## pyrochlore La2Hf2O7 (space group No. 227)
HSE06+D3 results
lattice constant a: 10.685 Å
measured: a = 10.77 Å (pyrochlore)

## TlTaS3 (space group No. 62)
r2SCAN+D4 results
lattice constant a: 9.254 Å
length of lattice vector b: 3.509 Å
c-axis length: 14.336 Å
measured: a = 9.228, b = 3.503, c = 14.209 Å (diffraction, on the paper's own axes)

## BeBr2 (space group No. 72)
PBEsol results
lattice constant a: 5.880 Å
length of lattice vector b: 10.797 Å
c-axis length: 5.515 Å
measured: a = 5.569, b = 10.405, c = 5.543 Å (diffraction, on the paper's own axes)

## demicheleite-(Cl) (BiSCl) (space group No. 62)
r2SCAN+D4 results
lattice constant a: 7.832 Å
length of lattice vector b: 3.994 Å
c-axis length: 10.006 Å
measured: a = 7.7, b = 4, c = 9.87 Å (diffraction, on the paper's own axes)